r²SCAN predicts that Ca2Pt2Cd in Immm has a crystallographic density D_x of 8.71 g cm⁻³, a formation energy ΔE_cp relative to the most competing phases of -25 meV atom⁻¹ and a density of states at the Fermi level of 0.40 per eV per atom.
r2SCAN+U predicts that tetragonal CsVF4 in P4/mmm has a volume per atom of 17.0 Å³/atom.
HSE gives tetragonal Ac2CuO4 in I4/mmm a volume per atom of 14.5 Å³/atom.
r2SCAN linear response predicts that monoclinic BaFe2Se2S2 in Cm has a spin-wave bandwidth (linear response) of 245 meV, a Weiss temperature from linear-response exchange parameters of -2281 K and a spin-wave speed c from linear-response exchange parameters of 106.8 km s⁻¹.
GGA-PBE predicts that cubic Na6MnCl8 in Fm-3m has a crystallographic density D_x of 2.18 g cm⁻³, a formation energy ΔE_cp relative to the most competing phases of -2 meV atom⁻¹ and a cohesive energy of 3.16 eV per atom.
r²SCAN predicts that triclinic Li3BO3 (lithium orthoborate) in P-1 has a volume per atom of 9.2 Å³/atom. In the lab, Li3BO3 (P21/c) shows a volume of 8.74 Å³/atom (diffraction).
r2SCAN+rVV10 gives tetragonal RbFeVO4 in I-4 a largest atomic magnetic moment of 3.18 μB, a saturation magnetization of 0.00 T and a min(E_non-FM) − E_FM of -14.1 meV per magnetic atom.
GGA-PBE predicts that tetragonal K3CuO2 in P42/mnm has a volume per atom of 22.0 Å³/atom.